crystal; symmetry; case; method; remark; result; experiment
rhombohedral LaFeO₃; -; -; r2SCAN; -; "D(E) averaged from about 0.4 eV below to about 0.4 eV above E_F 0.209 states/eV per atom; spin polarization near the Fermi level -29.83 %; max. atomic spin moment m_s 4.098 Bohr magnetons"; LaFeO3 (Pnma): ordered moment = 4.65 μB (for Fe, 43 K, neutron powder diffraction)
Hf3 S4 Te2; No. 164; neutral S monovacancy (VS) (site 2 of 2), 36 atoms per supercell; r2SCAN; -; D(E) averaged from about 0.4 eV below to about 0.4 eV above E_F 0.287 states/eV per atom; -
Cs2 H1 Pb1 Sb1(010) slab; No. 11; 9.3 Å slab; HSE06; -; VBM depth below vacuum 2.78 eV; -
Sc3RhNi2Sn3; P-62m; -; r2SCAN; -; "a 7.292 Å; c 3.529 Å; theoretical density 7.268 g/cm3; average nearest-neighbor distance 2.721 Å; minimum distance between any two atoms 2.646 Å"; -
Mo3 Ti1; No. 225; -; AM05; -; "D(E) averaged from about 0.4 eV below to about 0.4 eV above E_F 0.790 states/eV per atom; ΔH_mix from the Im3̄m end members Mo and Ti -140.7 meV atom⁻¹"; -
Al5 Mg1 Sc4(110) slab; No. 123; 4.5 Å slab; HSE12s; -; WF 3.50 eV; -
Fe1 Hf4 Pt1; No. 124; -; r²SCAN+rVV10; -; D(E) averaged from about 0.4 eV below to about 0.4 eV above E_F 0.932 states/eV per atom; -
Hf1 Mo2 O8; No. 164; nanosheet, N = 2 layers; HSE06; -; conduction-band effective mass 0.65 m_0; -
Co1 Rh3; No. 194; neutral Rh monovacancy (VRh), 24-atom cell, Co-rich growth conditions; r2SCAN; -; formation energy E_f 1.87 eV; -
InGa3AsSb3; R3m; (11-20) surface, 10.8 Å film; HISS; doubtful: this k-mesh is coarse for a metal; conduction band minimum below the vacuum level 3.90 eV; -
Ga2Al3O8; C2/m; (100) surface, 4.5 Å film; HISS; -; D(E) averaged from about 0.2 eV below to about 0.2 eV above E_F 0.420 states/eV per atom; -
Pd2AgSn4; R-3m; (10-11) surface, 3.7 Å film; PBEsol; doubtful; D(E) averaged from about 0.2 eV below to about 0.2 eV above E_F 0.723 states/eV per atom; -